First-principles data

With HSE06, we obtain for a 2D sheet of Y2CI2 a computed maximum gap around the Fermi energy of 1.224 eV and a computed gap between the highest occupied and lowest unoccupied levels of 1.224 eV.

With PET-OMat-S+D3(BJ) (machine-learned potential), we obtain for Sb_{In} (q = 0) (next to 4 As) in In2Al4As3Sb3 [P3m1, No. 156] (relative to the pure elements, supercell of 48 atoms) a ΔEf of 1.7 eV.

With HSE06, we obtain for Ca3S5O [Imm2] a mean shortest distance from S to any other atom of 2.014 Å.

Calculations on RaPdO3 [P63mc, No. 186] with PBEsol yield a computed maximum gap around the Fermi energy of 1.488 eV and a computed gap between the highest occupied and lowest unoccupied levels of 1.488 eV.

With PBEsol, we obtain for Ti2V4W3(10-10) [P-3m1, No. 164] (film thickness 11.3 Å) an electronic DOS in a window of about ±0.2 eV centered on the Fermi energy of 1.514 states/eV per atom.

Calculations on Vac_{Au} (q = 0) (next to 5 In and 1 Sb) in Au4In3Sb [I4/mmm, No. 139] (relative to the pure elements, supercell of 32 atoms) with OFR2 (remark: doubtful: it includes the strain energy of another functional's geometry) yield a ΔEf of 0.7 eV.

Calculations on Mg2VRh5B2 [P4/mbm] with r²SCAN+rVV10 yield an electronic DOS in a window of about ±0.4 eV centered on the Fermi energy of 0.327 states/eV per atom, a near-EF spin polarization of 31.26 % and a largest single-site spin moment (m_max) of 0.664 μB.

With r²SCAN+D3(BJ), we obtain for Vac_{Ca} (q = 0) in Ca2MgPt4Ge3 [C222, No. 21] (30-atom supercell) an electronic DOS in a window of about ±0.4 eV centered on the Fermi energy of 0.453 states/eV per atom.

With HSE06, we obtain for Zn_{Cd} in Cd2MnSbO6 [C2/m, No. 12] (1 of 8 replaced) (remark: not the ground state) a computed maximum gap around the Fermi energy of 2.765 eV, a computed gap between the highest occupied and lowest unoccupied levels of 2.765 eV, a net μ_spin per cell of 16 μB and a largest single-site spin moment (m_max) of 3.517 μB.

Calculations on Pt_{Pd} (site 2 of 2) in Pd2Al [Pnma, No. 62] (1 of 16 replaced) with vdW-DF3-opt2 yield an electronic DOS in a window of about ±0.4 eV centered on the Fermi energy of 0.357 states/eV per atom.

Calculations on Vac_{Sr} (q = 0) in SrMg2PtGe [I4mm, No. 107] (25-atom supercell) with r2SCAN yield an average displacement of first-nearest-neighbor atoms away from the defect site of -0.023 Å and a greatest distance moved by any host atom of 0.105 Å.

With r2SCAN, we obtain for the (10-10) surface of MnAl5 [P-62m] (16.2 Å film) an average nearest-neighbor distance ⟨dNN⟩ of 2.574 Å, a film thickness (nucleus to nucleus) of 14.71 Å and a minimum interatomic distance of 2.530 Å.

Calculations on Ga_{V} (q = 0) (site 2 of 2) in V3GaN [Cmcm, No. 63] (30-atom supercell) with PBEsol yield an electronic DOS in a window of about ±0.4 eV centered on the Fermi energy of 0.725 states/eV per atom.

Calculations on Fe2CoAl4 [I4/mmm, No. 139] with r2SCAN yield a lattice parameter a of 5.623 Å and a lattice constant c of 5.672 Å.

With PBEsol, we obtain for PdAuIn2(110) [Fm-3m, No. 225] (film thickness 4.7 Å) (remark: doubtful) an electronic DOS in a window of about ±0.2 eV centered on the Fermi energy of 0.365 states/eV per atom.

In experiments on CaF2 (Fm-3m), the band gap is 12.0 eV. Calculations on orthorhombic CaF2 with LAK yield a computed maximum gap around the Fermi energy of 8.532 eV and a computed gap between the highest occupied and lowest unoccupied levels of 8.532 eV.

Calculations on Sc2Co2Zn(100) [Immm, No. 71] (film thickness 5.9 Å) with r2SCAN yield an electronic DOS in a window of about ±0.2 eV centered on the Fermi energy of 0.848 states/eV per atom.

With optB88-vdW, we obtain for SrScCuTe3(010) [P21/m, No. 11] (film thickness 6.3 Å) an EA of 3.7 eV.

Calculations on Cu_{Ni} (site 1 of 2) in orthorhombic Ni2Si (1 of 16 replaced) with r²SCAN-L (remark: doubtful: it includes the strain energy of another functional's geometry) yield a ΔE_sub of 0.8 eV.

Calculations on HRhS2 [Pmn21] with PBEsol+DMFT yield a maximum long-time d-shell magnetic moment in the paramagnetic phase of 0.000 μB and a largest equal-time local magnetic moment of any d shell of 1.172 μB.

With PBEsol, we obtain for a neutral Pt vacancy in ScHf2Pt2 [P4/mbm] (30-atom cell) an electronic DOS in a window of about ±0.4 eV centered on the Fermi energy of 1.036 states/eV per atom.

Calculations on BaNi3Zn2 [P6/mmm, No. 191] with r²SCAN+rVV10 yield an electronic DOS in a window of about ±0.4 eV centered on the Fermi energy of 0.473 states/eV per atom.

With PBEsol+DMFT, we obtain for CoCuIn3(11-20) [P3m1, No. 156] (film thickness 4.4 Å) a maximum long-time d-shell magnetic moment in the paramagnetic phase of 0.610 μB, a largest equal-time local magnetic moment of any d shell of 1.478 μB and a QP mass enhancement of 1.657.

With r2SCAN, we obtain for a (001) film of HfGe (about 10 Å thick, with Si for the outermost Ge) an electronic DOS in a window of about ±0.2 eV centered on the Fermi energy of 0.271 states/eV per atom.

Calculations on Ti_{Co} in delafossite PdCoO2 (1 of 7 replaced) with PBEsol (remark: doubtful) yield an electronic DOS in a window of about ±0.4 eV centered on the Fermi energy of 0.381 states/eV per atom.

Calculations on Ba2Zn3In4Sn [P-4m2, No. 115] with r2SCAN yield an enthalpy of formation of -0.4 eV per atom.

With rMS-RPBEl, we obtain for Hf_{Ca} in CaLaN4 [C2, No. 5] (1 of 4 replaced) an electronic DOS in a window of about ±0.4 eV centered on the Fermi energy of 0.482 states/eV per atom.

With PBEsol, we obtain for ordered Ge0.4Si0.6(001) [C2/c, No. 15] (9.3 Å film with H-terminated surfaces) an ionisation energy of 4.8 eV.

In the lab, PdSe2 (puckered pentagonal layered, Pbca) shows a work function of 4.88 eV (film, 20 layers, Kelvin probe force microscopy). Calculations on pyrite PdSe2(010) (film thickness 15.0 Å) with OFR2 yield an E_vac − EF of 4.8 eV.

Calculations on CaZrP2(11-20) [R3m, No. 160] (film thickness 9.4 Å) with LDA yield an electronic DOS in a window of about ±0.2 eV centered on the Fermi energy of 0.253 states/eV per atom.

Calculations on As substituting for P in Sr3MgP [Pm-3m] (1 in 8) with r²SCAN+SOC yield a ΔE_sub of 0.0 eV.

Calculations on Vac_{Al} (q = 0) in Ru2PtCuAl2 [Cmmm, No. 65] (24-atom supercell) with r2SCAN yield an average displacement of first-nearest-neighbor atoms away from the defect site of -0.030 Å and a greatest distance moved by any host atom of 0.136 Å.